Calculated properties

At the PBE+D3(BJ) level, trigonal ordered SnS1.75Se0.25 (P3m1) (+1.5% uniaxial strain along [0001]) shows a calculated minimum direct band gap of 1.081 eV. At the HSE06@PBE level, orthorhombic barium chloride (Pnma) (-0.75% biaxial strain in the (100) plane) shows a calculated minimum direct band gap of 6.282 eV. According to r²SCAN, rock-salt tin monosulfide has a longitudinal wave speed c_L in a polycrystal of 4.555 km s⁻¹, a transverse elastic wave velocity in the polycrystal of 2.578 km s⁻¹ and a Debye characteristic temperature from elastic data of 294.6 K. Measurements on SnS (Pnma) find a longitudinal speed of sound of 3715 m/s (ultrasonic pulse echo), a transverse speed of sound of 1701 m/s (ultrasonic pulse echo) and a Debye temperature of 198 K (from elastic constants, ultrasonic pulse echo). At the GGA-PBE level, PbTaO3 (Pm-3m) shows a lowest optical-branch frequency at the BZ center (negative for an imaginary mode) of 52.61 1/cm. According to PET-MAD-S 1.6 (machine-learned potential), cubic Zn2PdLi (Fm-3m) (at 5 GPa) has a C11 of 108.3 GPa, a C12 of 111.0 GPa and a C44 of 70.06 GPa. At the PET-OMat-S (machine-learned potential) level, Hf2RuNiSi2 (R-3m) (remark: without LO-TO splitting) shows a top zone-centre optical mode of 287 1/cm. According to GGA-PBEsol, monoclinic Cd3PbS2Se2 (Cm) (-1% biaxial strain in the (100) plane) has an elastic strain energy of 0.841 meV/atom and a mean in-plane stress σ_∥ (positive = tensile) of -0.390 GPa. At the GGA-PBEsol level, Cd3Zn2Se5 (R3m) (+0.5% biaxial strain in the (11-20) plane) shows a conduction-band effective mass of 0.06 m_e. According to MACE-MPA-0 (machine-learned potential), rhombohedral ZnSrS2 (R-3m) has an atomic volume of 21.7 Å³/atom. According to SevenNet-l3i5 (machine-learned potential), trigonal ordered SnS0.75Se1.25 (P3m1) (remark: doubtful: it includes the strain energy of another functional's geometry) has a formation energy per atom of -0.06 eV/atom. According to HSE, ilmenite-type cadmium titanate (-1% biaxial strain in the (0001) plane) has a calculated E_gap of 4.65 eV. Experiment gives CdTiO3 (R-3) a band gap of 4.0 eV (film, 151.04 nm, UV-Vis transmission). According to r²SCAN, In4GaP5 (Imm2) (-3.6% uniaxial strain along [001], other dimensions held) has a directionally averaged hole effective mass (harmonic mean) of 0.212 m_e, an elastic strain energy of 10.86 meV/atom and a tension-positive uniaxial stress of -3.926 GPa.